Cu2V2O7 (C2/c): theory against experiment

Bulk modulus. Calculations give 51.8 GPa with DFT (r2SCAN). Measurements give 53.9 GPa (single crystal, single-crystal X-ray diffraction in helium).